thallium cadmium tin selenide (Tl2CdSnSe4) [I-42m, no. 121] was studied in r2SCAN+rVV10, where its cell length a equals 8.045 Å and its c-axis length equals 6.885 Å. Experiment gives it a = 8.049, c = 6.857 Å (polycrystal, powder X-ray diffraction).
the Hf-Au compound HfAu3 [Pmmn, no. 59] was studied in r²SCAN, where its cell length a equals 4.819 Å, its unit-cell edge length b equals 6.062 Å and its c-axis length equals 4.916 Å.
Within optB86b-vdW, H-form P4O10 is found to have a cell length a of 10.040 Å and a c-axis length of 13.551 Å. In experiments on it, a = 10.2, c = 13.5 Å (diffraction).
neodymium telluride (Nd3Te4) [I-43d, no. 220] was studied in rVV10, where its cell length a equals 9.648 Å. When it is measured, a = 9.43 Å (Th3P4 type).
LuCd4O(BO3)3 [Cm, no. 8] was studied in PBEsol, where its cell length a equals 7.894 Å, its unit-cell edge length b equals 15.669 Å, its c-axis length equals 3.435 Å and its beta equals 99.62 °.
Bi12SiO20 [I23] was studied in r2SCANh, where its cell length a equals 10.127 Å. When Bi12SiO20 (I23) is measured, a = 10.1 Å (cubic, single crystal).
Within LAK, titanium boride (TiB) [Pnma, no. 62] is found to have a cell length a of 6.145 Å, a unit-cell edge length b of 3.063 Å and a c-axis length of 4.585 Å. When it is measured, a = 6.14, c = 4.57 Å (polycrystal, Debye-Scherrer X-ray powder diffraction, on the paper's own axes).
Within rev-vdW-DF2, Magnéli phase Ti4O7 is found to have a cell length a of 5.587 Å, a unit-cell edge length b of 6.898 Å, a c-axis length of 7.127 Å, an interaxial angle alpha of 64.23 °, a beta of 71.29 ° and a lattice angle γ of 75.29 °. Measurements on it find a = 5.593 Å (X-ray diffraction, on the paper's own axes).
Within revPBE+D3, rhenium boride (ReB4) [P6_3/mmc, no. 194] is found to have a cell length a of 2.896 Å and a c-axis length of 10.762 Å. Experiment gives it a = 2.93, c = 10.815 Å (hexagonal, puckered boron layers linked by B2 dumbbells, 300 K, synchrotron powder XRD).
Within r2SCAN+D4, EuIG (Eu3Fe5O12) is found to have a cell length a of 12.449 Å. When Eu3Fe5O12 (Ia-3d) is measured, a = 12.498 Å (garnet).
CoP3 [Im-3] was studied in B3LYP, where its cell length a equals 7.793 Å. Experimentally, it has a = 7.702 Å (skutterudite, 298 K).
barium bismuth iron sulfide (Ba2BiFeS5) [Pnma, no. 62] was studied in AM05, where its cell length a equals 12.029 Å, its unit-cell edge length b equals 8.815 Å and its c-axis length equals 8.776 Å. Measurements on it find a = 12.096, b = 8.893, c = 8.824 Å (orthorhombic Pnma, powder, 300 K, synchrotron XRPD Rietveld, on the paper's own axes).
Within PBEsol, Bi2Hg3S2Cl8 [C2/m, no. 12] is found to have a cell length a of 12.963 Å, a unit-cell edge length b of 7.437 Å, a c-axis length of 9.292 Å and a beta of 117.81 °. When Bi2Hg3S2Cl8 (C2/m) is measured, a = 12.938, b = 7.383, c = 9.261 Å (on the paper's own axes).
Within r2SCAN+D4, LuNiSi3 [Cmmm] is found to have a cell length a of 3.865 Å, a unit-cell edge length b of 20.701 Å and a c-axis length of 3.867 Å.
Within LDA, ErBiW2O9 [Pnma] is found to have a cell length a of 31.571 Å, a unit-cell edge length b of 5.567 Å and a c-axis length of 3.861 Å. In experiments on it, a = 32.112, b = 5.64, c = 3.958 Å (293 K, diffraction, on the paper's own axes).
Tl2TeI6 [P21/c] was studied in LDA, where its cell length a equals 7.421 Å, its unit-cell edge length b equals 8.183 Å, its c-axis length equals 13.064 Å and its beta equals 123.87 °. Experiment gives it a = 7.765, b = 8.174, c = 13.756 Å (X-ray powder diffraction, on the paper's own axes).
Within r2SCAN+rVV10, SbO2 [Pna21] is found to have a cell length a of 5.431 Å, a unit-cell edge length b of 4.813 Å and a c-axis length of 11.801 Å. In the lab, it shows a = 5.456, b = 4.814, c = 11.787 Å (diffraction, on the paper's own axes).
Er2CdS4 spinel was studied in RPBE, where its cell length a equals 11.346 Å. In the lab, Er2CdS4 (Fd-3m) shows a = 11.135 Å (spinel).
Within BLYP, β-BeI2 (remark: it relaxed far from the starting structure) is found to have a cell length a of 14.060 Å and a c-axis length of 21.755 Å. As measured, it has a = 12.19, c = 21.325 Å (diffraction).
C54 TiSi2 [Fddd, no. 70] was studied in rev-vdW-DF2, where its cell length a equals 4.801 Å, its unit-cell edge length b equals 8.251 Å and its c-axis length equals 8.545 Å. Experimentally, it has a = 4.8, b = 8.27, c = 8.55 Å (quoted from Rosenkranz and Frommeyer, on the paper's own axes).
Within rVV10, orthorhombic NdGaO3 is found to have a cell length a of 5.646 Å, a unit-cell edge length b of 7.837 Å and a c-axis length of 5.503 Å. As measured, NdGaO3 (Pnma) has a = 3.851 Å (perovskite, pseudocubic one-formula cell, on the paper's own axes).
Within revPBE+D3, SrMgSnSe4 [Fdd2] is found to have a cell length a of 21.475 Å, a unit-cell edge length b of 21.669 Å and a c-axis length of 13.324 Å. Measurements on it find a = 21.76, b = 21.858, c = 13.406 Å (293 K, diffraction, on the paper's own axes).
hexagonal Pd2Si was studied in PBE0, where its cell length a equals 6.446 Å and its c-axis length equals 3.499 Å. When Pd2Si (P-62m) is measured, a = 6.528, c = 3.437 Å (Fe2P type).
Within AM05, C-type Gd2O3 is found to have a cell length a of 10.739 Å. When it is measured, a = 10.813 Å.
Within revTPSS, C15 ZrFe2 is found to have a cell length a of 6.954 Å. As measured, ZrFe2 (Fd-3m) has a = 7.064 Å (polycrystal, X-ray diffraction at room temperature).
skutterudite IrAs3 was studied in HSE06+D3, where its cell length a equals 8.383 Å. Measurements on IrAs3 (Im-3) find a = 8.467 Å (skutterudite, 298 K).
orthorhombic HoCoO3 was studied in HSEsol, where its cell length a equals 5.326 Å, its unit-cell edge length b equals 7.251 Å and its c-axis length equals 5.049 Å. Experimentally, HoCoO3 (Pnma) has a = 5.416, b = 7.375, c = 5.144 Å (diffraction, on the paper's own axes).
CsTa3O6(SeO3)2 [P-3m1] was studied in B3LYP, where its cell length a equals 5.584 Å and its c-axis length equals 11.050 Å. In the lab, it shows a = 5.515, c = 10.571 Å (293 K, diffraction).
tetragonal SrMoO4 was studied in PBE+U, where its cell length a equals 5.468 Å and its c-axis length equals 12.171 Å. As measured, it has a = 5.396, c = 12.023 Å (scheelite, 303 K, X-ray powder diffraction).
Tl3VS4 [I-43m] was studied in OFR2, where its cell length a equals 7.492 Å. Experiment gives it a = 7.497 Å (cubic).
Y3Ga5O12 [Ia-3d] was studied in HSE06+D3, where its cell length a equals 12.188 Å. Experiment gives it a = 12.3 Å (garnet).
Within BLYP, Pb5Ge3O11 [P3] is found to have a cell length a of 10.641 Å and a c-axis length of 11.186 Å. When Pb5Ge3O11 (P3) is measured, a = 10.229, c = 10.663 Å (298 K, diffraction).